Simulation summary

When Bi3Sc4Se (space group #65) is calculated with r2SCAN, the N(E) within ~0.2 eV of EF is 0.363 states/eV per atom.
We ran optPBE-vdW on Ni8P2Sb (space group #12) and found that its average volume per atom is 12 Å^3/atom.
We ran PET-OMat-S (machine-learned potential) on In3Ga4Sb3As4 (space group R3m) and found that its lowest zone-center optical phonon frequency (negative if imaginary) is 22.91 cm^-1.
When CrMo4Si3 (space group #140) (+0.5% (100) biaxial strain) is calculated with PBEsol, the average volume per atom is 14 Å^3/atom.
We ran PBEsol on AlInS2 (space group #166) and found that its average volume per atom is 20 Å^3/atom.
We ran HSE06 on PdPt2Si2 (space group #127) and found that its theoretical band gap is 0.0 eV.
We ran PBEsol on PtRuW2 (space group #123) (in the W2RuNi lattice) (remark: doubtful) and found that its N(E) within ~0.2 eV of EF is 0.432 states/eV per atom.
When Ce2HfO6 (space group #164) (uniaxially strained by -3% along [0001]) is calculated with r2SCAN, the average volume per atom is 12 Å^3/atom.
We ran RPA@PBEsol on CoFe (space group #12) (remark: doubtful: it includes the strain energy of another functional's geometry) and found that its formation energy is 0.2 eV per atom.
When Al4InN12Sc6Y (space group #8) is calculated with GW (G₀W₀@r2SCAN), the theoretical direct band gap is 3.599 eV.
When ScAlSi2 (space group P-3m1) is calculated with MACE-MPA-0 (machine-learned potential), the average volume per atom is 18 Å^3/atom.
Measurements on CoPt (P4/mmm) find a density of 15.5 g/cm³ (equiatomic permanent-magnet alloy). When CoPt (space group #62) is calculated with r2SCAN, the calculated density is 15.80 g/cc, the average distance from each atom to its closest neighbor is 2.601 Å, the a is 4.634 Å, the unit-cell parameter b is 4.295 Å, the c is 5.365 Å and the average Pt-site bond length (12 nearest neighbors) is 2.668 Å.
When lead(II) oxalate (PbC2O4) (space group #15) (-0.8% (010) biaxial strain) is calculated with rev-vdW-DF2, the electron effective mass m* is 2.32 m₀.
In the lab, As2Cu3O8 (P21/c) shows a volume of 11.37 Å³/atom (diffraction). When As2Cu3O8 (space group #2) is calculated with HSE06 (remark: not the ground state), the average volume per atom is 12 Å^3/atom.
We ran HSE06+D3(BJ) on PtS8Ti3 (space group #164) (in the Hf3PtS8 lattice) and found that its theoretical band gap is 1.0 eV.
When Ca2CuGe2 (space group #12) (uniaxially strained by -1% along [100]) is calculated with r2SCAN, the N(E) within ~0.2 eV of EF is 0.303 states/eV per atom, the energy difference ΔE with respect to the unstrained lattice is 0.787 meV per atom and the uniaxial stress (tension positive) is -1.007 GPa.